Simulation summary

formula, symmetry, functional, result, experiment
L12 FeNi3, Pm-3m, DFT (r2SCAN), isotropic shear modulus 104 GPa; isotropic Young's modulus 269 GPa; isotropic Poisson's ratio 0.287; elastic constant C11 294 GPa; elastic constant C12 169 GPa; elastic constant C13 169 GPa, "C11 246 GPa (298 K), C12 148 GPa (298 K)"
Ba3V2O8, R-3m, BLYP, volume 17 Å³ per atom, volume 15.79 Å³/atom (diffraction)
beta-Na2S2, -, r2SCAN+rVV10, volume 22 Å³ per atom, Na2S2 (R-3m): volume 26.23 Å³/atom (diffraction)
CsCl-type PdIn, -, vdW-DF2, longitudinal speed of sound 3.19 km/s; transverse speed of sound 1.25 km/s; Debye temperature 154 K, -